Calculated properties

- CaSrZr₂O₆ (Cmmm): WC volume per atom 13.4 Å³ per atom
- HfZr₃O₈ (P-4m2), under uniaxial strain of -2.4% in the [001] direction: GGA-PBE strain energy per atom 5.866 meV atom⁻¹, σ (uniaxial, tension positive) -6.968 GPa
- IrPdNi2Si4 (Pm): PET-OMat-S (machine-learned potential) volume per atom 13.6 Å³ per atom
- cubic double perovskite Sr₂ZnMoO₆, under 5 GPa: DFT-LDA calculated Eg (direct) 2.280 eV
- LaY₂AlO₆ (Cm): MACE-MPA-0+D3(BJ) (machine-learned potential) formation enthalpy -3.45 eV/atom
- PbSnCl₄ (R-3m): HSE06 hybrid DFT calculated Eg (direct) 3.700 eV
- hcp yttrium, (0001) in-plane biaxial strain of +2.4%: MEAM (force field) frequency of the lowest Γ-point optical mode (negative values denote imaginary frequencies) 100.2 cm-1
- HfTi₂TaO₈ (Pmmm), at the lattice parameters of HfTi₂VO₈: GGA-PBE nearest-neighbor distance averaged over all atoms 1.983 Å, mean Ta-site bond distance (CN = 6) 1.996 Å
- HfSnSi₂O₈ (I-4m2), -3.6% biaxial strain in (001), no Poisson relaxation: GGA-PBE (remark: without LO-TO splitting) highest-frequency Γ mode without LO–TO splitting 1071 cm-1
- TiRuC (P-62m), at the lattice parameters of ZrRuC: GGA-PBE density of states within about 0.2 eV of the Fermi energy 0.703 states/eV per atom
- InGa₅N₆ (Cm), (001) in-plane biaxial strain of -1%: GFN1-xTB (tight binding) strain energy per atom 1.378 meV atom⁻¹, ⟨σ∥⟩ (tension positive) -1.643 GPa
- ZrTaTe₄ (P-3m1): DFT-LDA density of states within about 0.2 eV of the Fermi energy 0.542 states/eV per atom
- NbO2 (Pa-3): MACE-MPA-0 (machine-learned potential) vL (polycrystal) 7.322 km/s, transverse sound velocity vt of the polycrystalline aggregate 3.111 km/s, Debye temperature derived from elastic moduli 467.5 K [expt.: NbO2 (tetragonal, I41/a): longitudinal speed of sound 7.877 km/s (298 K, Hill average from single-crystal constants, ultrasonic pulse), transverse speed of sound 4.069 km/s (298 K, Hill average from single-crystal constants, ultrasonic pulse), Debye temperature 594.8 K (296 K, from elastic constants, Hill average of measured single-crystal constants)]
- RhCuAl₂ (P2/m): GGA-PBEsol frequency of the lowest Γ-point optical mode (negative values denote imaginary frequencies) 121.5 cm-1
- Ba2ZnWO6 (Fm-3m): GW (G0W0@PBE) calculated band-gap energy 4.38 eV
- Cr₂VTe₄ (C2/m): GGA-PBEsol a 13.50 Å, b-axis length 3.896 Å, lattice parameter c 6.836 Å, calculated density 7.066 g cm⁻³, nearest-neighbor distance averaged over all atoms 2.685 Å, angle between the a and c axes of the conventional cell 119.6 °
- Ga₄O (P-43m): rev-vdW-DF2 calculated density 5.476 g cm⁻³, nearest-neighbor distance averaged over all atoms 2.033 Å, a 4.472 Å, mean O-site bond distance (CN = 4) 2.033 Å
- Ga₂ScAlO₆ (R-3): MACE-MPA-0 (machine-learned potential) polycrystalline shear modulus in the Voigt-Reuss-Hill approximation 90.87 GPa, Hill-averaged Young's modulus 229.7 GPa, elastic tensor component C11 347.3 GPa, elastic tensor component C12 133.0 GPa, elastic tensor component C13 69.90 GPa, elastic tensor component C33 254.0 GPa
- PtCu₂ (C2/m): GGA-PBE formation enthalpy -0.11 eV/atom
- SnGeSi₄N₈ (Pm), (001) in-plane biaxial strain of +1%: GGA-PBE volume per atom 12.1 Å³ per atom
- MoTe2, sheet, +3.6% biaxial strain in its plane: r2SCAN meta-GGA calculated Eg (direct) 0.869 eV
- TaIrAl₂ (I-4m2), ε = +2.4% along [110], all other strain components zero: revTPSS calculated band-gap energy 0.00 eV
- chromium nitride (I4/mmm), (001) in-plane biaxial strain of -1.2%: GGA-PBEsol density of states within about 0.4 eV of the Fermi energy 0.653 states/eV per atom, maximum spin magnetic moment on a single atom 2.000 μB [expt.: unstrained CrN (orthorhombic, Pnma): ordered moment 2.4 μB (for Cr)]
- lithium manganese oxide (Imma): HSE03 (remark: not the ground state) maximum spin magnetic moment on a single atom 3.132 μB
- In₃PAs₂ (P3m1), under uniaxial strain of +2% in the [0001] direction: PET-OMat-S (machine-learned potential) volume per atom 28.9 Å³ per atom
- InAlN₂ (R3m): DFT-LDA formation enthalpy -0.85 eV/atom
- W₃MoS₁₂ (P4): r2SCAN meta-GGA orientationally averaged effective hole mass (harmonic average) 1.044 m₀
- cubic perovskite cesium cadmium fluoride: HSE06 hybrid DFT calculated band-gap energy 5.29 eV
- CsYSn2O6 (P4/mmm): GGA-PBE volume per atom 14.0 Å³ per atom
- bismuth phosphate (Cmcm), (010) in-plane biaxial strain of +2.25%: GGA-PBEsol volume per atom 13.7 Å³ per atom [expt.: unstrained BiPO4 (P21/m): volume 13.44 Å³/atom (diffraction)]
- AgCuBr2 (P-4m2): HSE06 hybrid DFT calculated Eg (direct) 2.188 eV
- PbSiCSn (R3m), under 4.5 GPa: rev-vdW-DF2 a 3.257 Å, lattice parameter c 51.18 Å, calculated density 7.757 g cm⁻³, nearest-neighbor distance averaged over all atoms 2.346 Å, shortest Si–neighbor distance in the first coordination shell 1.822 Å, maximum distance from Si to its first-shell neighbors 1.961 Å